crystal; space group; case; theory; remark; volume [Å³ per atom]; measured
tetragonal germanium dioxide; -; -; PET-OMAD-S (machine-learned potential); -; 9.4; volume = 9.26 Å³/atom (diffraction)
tetragonal Cu2GaInSe4; I-4, No. 82; +2% (001) biaxial strain; DFT (LDA); -; 23.0; -
orthorhombic AlB3N4; Imm2, No. 44; external pressure of 3 GPa; GFN1-xTB (tight binding); -; 9.9; -
zinc-blende copper(I) bromide; -; uniaxial strain ε = +1.6% along [110]; BLYP; -; 26.2; unstrained CuBr (F-43m): volume = 23.03 Å³/atom (diffraction)
rhombohedral AlGa3InSb5; R3m, No. 160; +2% (0001) biaxial strain; revTPSS; -; 31.0; -
MgZnO2; Amm2; -; DFT (PBEsol); -; 9.5; -
hexagonal Al2Co3Ir3; P-6m2, No. 187; -; DFT (LDA); doubtful; 12.3; -
tetragonal PbTiO3; P4mm; -; rev-vdW-DF2; -; 12.8; volume = 12.68 Å³/atom (298 K, diffraction)